Simulation summary

tetragonal Ir4SrZn8 [I4/mmm], (1 0 1) face | r2SCAN meta-GGA | surface energy: 1.5 J/m2
monoclinic ordered BaGe1.5Si0.5O5 [C2/m] | HSE06 hybrid DFT | minimum direct CB1–CB2 splitting near the CBM (HSE06, up to 5 eV): 0.50 eV
SiC [Pnnm] | r2SCAN meta-GGA | formation energy: -0.3 eV atom⁻¹; vs experiment: SiC (β, cubic, F-43m): formation enthalpy -65 kJ/mol (298 K)
orthorhombic Mg2O3Zn [Cmcm] | HSE06 hybrid DFT | formation energy: -2.3 eV atom⁻¹
CaZr3C2N2 [R-3m], (01-15) surface | r2SCAN meta-GGA | E_vac − E_F: 2.7 eV
monoclinic Li2NaNbO12Si4 [P2_1] | r2SCAN meta-GGA | average volume per atom: 11 Å³/atom
NiCu4Zn [Cmmm] | r2SCAN meta-GGA | ρ: 9.11 g/cm^3 | ΔE vs. competing phases: 21 meV/atom | atomisation energy per atom: 3.68 eV atom⁻¹ | D(E_F): 0.32 per eV per atom
Sc5N4 [R-3m] | r²SCAN+rVV10 | elastic shear modulus: 89 GPa | Young's modulus: 225 GPa
AcRhSi3 [C2/m], (31-4) surface | r2SCAN meta-GGA | E_vac − E_F: 3.6 eV
Fe2Pd3 [R-3m] | r2SCAN meta-GGA | bulk modulus B: 177 GPa
orthorhombic BiS6ScY2 [Ibca] | r2SCAN meta-GGA | bulk modulus B: 66 GPa
hexagonal GaH2RuTh [P6_3/mmc], (0001) face | RPBE | RPBE molecular adsorption energy of N2: -0.32 eV
trigonal Al2CNb2 [P-3m1] | r2SCAN meta-GGA | formation energy: -0.4 eV atom⁻¹
MoAlB MAB phase [Cmcm] | r²SCAN+rVV10 | elastic shear modulus: 157 GPa | Young's modulus: 383 GPa; vs experiment: shear modulus 151.2 GPa (layered orthorhombic MoAlB, ceramic, 300 K, resonant ultrasound spectroscopy), Young's modulus 372.9 GPa (layered orthorhombic MoAlB, ceramic, 300 K, resonant ultrasound spectroscopy)
rhombohedral CaSi2Te6Y [R3] | r²SCAN+rVV10 | magnetic moment per atom: 0.0 μB per atom
YScN2 [Pna21] | HSE06 hybrid DFT | calculated energy band gap: 1.7 eV
rhombohedral Na2NbO6Sb [R-3] | r2SCAN meta-GGA | average volume per atom: 13 Å³/atom
monoclinic AcH2N2Na [Cm] | DD-r²SCANH with spin-orbit coupling | calculated energy band gap: 3.8 eV
MgIn2S4 [Fd-3m] | r²SCAN+rVV10 | hydrogenic donor ionization energy E_D: 50.8 meV | effective donor Bohr radius a_D: 12.6 angstrom | static permittivity ε_s in the screened Coulomb potential of a point charge: 11.2
monoclinic GaRbSe2 [C2/c] | r²SCAN+rVV10 | elastic shear modulus: 8 GPa | Young's modulus: 21 GPa
Nb2Ni3Si [P63/mmc] | r2SCAN meta-GGA | largest atomic magnetic moment: 0.56 μ_B | magnetic polarization J: 0.46 T | magnitude of the spin polarisation P at the Fermi energy: 16 %
Ti2AgN [P-3m1], (0001) surface | r2SCAN meta-GGA | ΔE_ads of undissociated H2O at the r²SCAN level: -0.29 eV
AlB2-type B2Ti, (10-12) face | DFT (PBEsol) | surface energy: 4.1 J/m2
BaSc8Sn2Te8 [Pmma] | r2SCAN meta-GGA | magnetic moment per atom: 0.0 μB per atom